PET-OMat-S (machine-learned potential) gives neutral B in an interstitial position (B_i) in Hf3TiC4 (R-3m) (32-site supercell, all Δμ = 0 relative to the elemental phases) a formation enthalpy of 2.65 eV.
DFT (PBEsol) gives the (0 1 0) surface plane of BeZnSTe (Cm) (3.9 Å thick film) an average nearest-neighbor distance ⟨dNN⟩ of 2.174 Å, a vertical distance between the film's topmost and bottommost nuclei of 3.213 Å and a minimum distance between any two atoms of 2.000 Å.
DFT (PBE) predicts that Sn2GeSiO8 (C2/m) has a formation enthalpy of -1.73 eV/atom.
r2SCAN meta-GGA predicts that a neutral B interstitial in PdCrO2 (C2/m) (32-atom cell, from the pure elements) (remark: doubtful: it includes the strain energy of another functional's geometry) has a formation enthalpy of 2.66 eV.
DFT (PBEsol) predicts that Ti2PtNiGe2 (R3m) has a softest optical mode frequency at q = 0 (negative if unstable) of 109.3 1/cm.
MACE-MPA-0 (machine-learned potential) gives CaAg (Cmcm) a V/N of 27.4 Å³/atom. As measured, it has a volume of 27.22 Å³/atom (diffraction).
DFT (PBEsol) predicts that Sn on the In site (Sn_In) in InAlP2 (P-4m2) (25% Sn doping) has a length of lattice vector a of 3.999 Å, a length of lattice vector c of 5.728 Å, an average distance from the impurity site to the 4 nearest atoms of 2.573 Å and a relative change in volume per atom of 0.729 %.
DFT (PBEsol) gives the (11-20) surface of BaHfS3 (P3m1) (6.7 Å film) an E_surf of 0.11 J m⁻².
DFT (PBE) predicts that the (100) surface of Ba2PdO3 (Immm) (7.7 Å film) has an average nearest-neighbor distance ⟨dNN⟩ of 2.190 Å, a vertical distance between the film's topmost and bottommost nuclei of 6.010 Å and a minimum distance between any two atoms of 2.080 Å.
MS2 predicts that BiSbBr6 (C2) (remark: doubtful: it includes the strain energy of another functional's geometry) has a formation enthalpy of -0.76 eV/atom.
DFT (PBEsol) gives IrGa3 (P42/mnm) (remark: doubtful: the gap is so narrow that the bands may be crossed or inverted) a calculated direct band gap of 0.125 eV.
r2SCAN meta-GGA predicts that the (1 1 0) surface plane of cubic indium nitride (7.1 Å thick film) has an average nearest-neighbor distance ⟨dNN⟩ of 2.109 Å, a vertical distance between the film's topmost and bottommost nuclei of 5.388 Å and a minimum distance between any two atoms of 2.066 Å.
DFT (PBE) gives the (1 0 0) surface plane of RbNiFeAs2 (I-4m2) (5.7 Å thick film) (remark: doubtful) a density of electronic states g(E) within roughly 0.2 eV on either side of the Fermi level of 0.953 states/eV per atom.
HSE03 predicts that Zn on the Ga site (Zn_Ga) (next to 1 Ga and 3 Se) in Ga2SeS (P-6m2) (sublattice concentration 1/16) (remark: doubtful) has a total magnetization of the cell of 0.500 μ_B and a maximum site-projected spin moment of 0.080 μ_B.
MACE-MPA-0+D3(BJ) (machine-learned potential) gives the (1 1 0) surface plane of zinc-blende cadmium telluride (7.0 Å thick film) an E_surf of 0.34 J m⁻².
r2SCAN meta-GGA predicts that Mo4Se3Te5 (Cm) (remark: doubtful: it includes the strain energy of another functional's geometry) has a formation enthalpy of -0.44 eV/atom.